DFT results

Zr5N4 (R-3m) by PET-MAD-S 1.6 (machine-learned potential) => bulk modulus 163 GPa
cubic Mo$_4$RhPt (F$\bar{4}$3m) by PET-OMat-S (machine-learned potential) => formation energy 0.16 eV per atom
hexagonal triiodoborane (P6$_3$/m), at a pressure of 6 GPa by HSE06+D3 => mean electron effective mass 0.72 electron masses
orthorhombic NbVN$_2$ (Pmm2), +1% strain applied along the [010] axis by SevenNet-0 (machine-learned potential) => volume 10.2 Å³ per atom
cubic HfIrSn (F$\bar{4}$3m) by GGA-PBEsol => density of states within about 0.2 eV of the Fermi level 1.305 states/eV per atom, mean Fermi velocity 2.636 10⁵ m/s, energy relative to the P-62m structure 17.99 meV/atom
tetragonal PdCu$_2$Si (I$\bar{4}$m2) by GGA-PBEsol => calculated band gap 0.00 eV
tetragonal copper aluminium disulphide (P4$_2$/m) by r²SCAN => volume 23.6 Å³ per atom [experiment: CuAlS2 (I-42d): volume = 18.57 Å³/atom (diffraction)]
orthorhombic Zr$_4$TiVN$_6$ (Amm2) by r²SCAN => density 6.830 g/cm³, mean distance to the nearest neighbour 2.197 Å, lattice constant a 5.394 Å, lattice constant b 3.087 Å, lattice constant c 16.00 Å, mean distance from the V site to its 6 nearest neighbours 2.169 Å
tetragonal Co$_4$Rh (I4/m) by GGA-PBEsol => density of states within about 0.2 eV of the Fermi level 1.311 states/eV per atom, spin polarisation near the Fermi level -50.47 %, largest spin moment on one atom 1.703 μB
beta-dimolybdenum nitride by GGA-PBEsol (remark: doubtful: two programs disagree under PBEsol) => extinction coefficient at 589 nm 3.497, extinction coefficient at 193 nm 2.555
tetragonal V$_2$Rh$_3$ (I4/mmm) by RPA@r²SCAN => formation energy -0.33 eV per atom
monoclinic hafnium trisulphide (P2$_1$/m), -1.5% strain applied along the [100] axis by LDA => calculated band gap 0.85 eV [experiment: unstrained HfS3 (monoclinic P2_1/m, P21/m): band gap = 2.45 eV (single crystal, UV-VIS absorption)]
rhombohedral bismuth iron oxide (R3c) by GGA-PBEsol => lattice constant a 5.545 Å, lattice constant c 13.63 Å, density 8.586 g/cm³, mean distance to the nearest neighbour 2.011 Å [experiment: a = 5.578, c = 13.865 Å (powder XRD), density = 8.331 g/cm³ (perovskite, from unit-cell volume)]
tetragonal Lu$_8$AsP$_3$Sb$_4$ (I4/mmm), constrained to the Sc$_8$AsP$_3$Sb$_4$ lattice by GGA-PBEsol => density of states within about 0.4 eV of the Fermi level 0.143 states/eV per atom
TaZn7 (Fm-3m) by optB88-vdW => density of states within about 0.2 eV of the Fermi level 0.298 states/eV per atom
hexagonal MgPbZnSe$_3$ (P6$_3$mc), at a pressure of 6 GPa by PET-OMat-S+D3(BJ) (machine-learned potential) => volume 25.2 Å³ per atom
hexagonal CePt$_2$Zn$_3$ (P6/mmm) by GGA-PBEsol (remark: doubtful) => net magnetic moment 0.10 μB per atom
Sr2LiAgIn4Pb2 (Amm2) by r²SCAN+SOC => volume 27.5 Å³ per atom
tetragonal Hf$_3$ZrCu$_4$ (P4/mmm) by MACE-MPA-0 (machine-learned potential) => volume 17.0 Å³ per atom
monoclinic benzene (C$_6$H$_6$) by rVV10 (remark: doubtful) => hole mass (harmonic mean over directions) 2.515 m_e
Cs2Ba2PAs (P4mm) by HSE (remark: doubtful: it includes the strain energy of another functional's geometry) => formation energy -0.80 eV per atom
orthorhombic CaLaAlSn (Amm2) by LDA => volume 28.4 Å³ per atom
monoclinic Al$_5$Ga$_3$P$_4$As$_4$ (Cm) by GGA-PBEsol => transverse speed of sound in a polycrystal 3.362 km/s, elastic Debye temperature 397.0 K
bismuthinite (bismuth sulphide) (Pnma), biaxially strained by -1.5% in the (100) plane by r²SCAN+rVV10 => hole mass (harmonic mean over directions) 2.491 m_e